Simulation summary

formula	symmetry	case	functional	remark	result	measured
Fe4NiPt	P3m1	-	G0W0@PBEsol	-	inelastic lifetime τ of 2 eV electrons from PBEsol-based G0W0 2.2 fs; electron λ_inel (2 eV, G₀W₀ on PBEsol) 0.8 nm; electron λ_inel (5 eV, G₀W₀ on PBEsol) 1.1 nm; inelastic lifetime τ of 2 eV holes from PBEsol-based G0W0 2.7 fs; hole inelastic mean free path at 2 eV (G0W0 on top of PBEsol) 0.4 nm; IMFP of majority-spin electrons relative to minority-spin electrons at 2 eV (single-shot GW, PBEsol orbitals) 31.6	-
Ca3Pd2O6	C2/c	-	r2SCAN	-	magnetic moment 0.00 Bohr magnetons per atom	-
BaNb2O6	Cm	-	TASK	-	computed E_g 2.66 eV	BaNb2O6 (C2221): band gap 3.77 eV (powder, diffuse reflectance)
MgZn3O4	P-43m	-	TASK	-	computed E_g,dir^TASK − E_g,fund^TASK 0.00 eV	-
Na3Cu3SeS2	Cmcm	-	r2SCAN with spin-orbit coupling	-	energy gap from the r2SCAN meta-GGA with spin-orbit interaction 0.71 eV	-
Li2Cd3GeTe3SeS2	P1	-	r2SCAN+rVV10	with spin-orbit coupling	E_compound − E_competing phases 41 meV/atom	-
Ba3Ag2	R-3	-	r2SCAN	-	spectral width of the transparent region above the lowest plasmon frequency 0.00 eV; width of the energy window where the principal components of Re ε differ in sign 0.00 eV; metric chroma (C*) 3; perceptual lightness L* 77; a* 3; yellowness (b*) -1	-
mcconnellite (CuCrO2)	-	temperature: 300	r2SCAN+U	without scattering by spins	largest principal value of the r2SCAN+U BTE lattice thermal conductivity tensor at 300 K 76.56 W/m-K; average lattice thermal conductivity of the isotopically pure crystal at 300 K (BTE, r2SCAN+U) 70.34 W/m-K; κ_ph,a (300 K, r2SCAN+U BTE) 63.73 W/m-K; b-axis κ_L at 300 K from the phonon BTE with r2SCAN+U 63.73 W/m-K; κ_ph ∥ c (300 K, BTE, r2SCAN with Hubbard U) 76.56 W/m-K	thermal conductivity 5.5 W/(m K) (polycrystal, 300 K)
CdSi7P2	I-4m2	-	r2SCAN+rVV10	-	B_0 92 GPa	-
Ni2BeZn	P4/mmm	-	r2SCAN	-	lowest principal value of ρ_e-ph at 300 K from the r2SCAN functional 3.18 uOhm cm; resistivity ratio of the least conductive to the most conductive direction at the r2SCAN level 1.71; phonon contribution to the resistivity at 77 K (Ziman formula, r2SCAN meta-GGA) 0.52 uOhm cm; r2SCAN relative temperature coefficient of the electron-phonon resistivity, d(ln ρ)/dT, at 300 K 0.395 % per K; Drude mean free time of electrons at 300 K from the r2SCAN functional 25.7 fs; r2SCAN plasma frequency 6.57 eV	-
Ni2Ge3O8	C2/m	-	r2SCAN+DMFT at 600 K with no U on the anions, paramagnetic, at long wavelengths	-	DMFT refractive index n in the long-wavelength limit 1.97	-
Co2Be6B (21-30) surface	P-62m	-	r2SCAN	-	γ_surf 1.85 J/m^2	-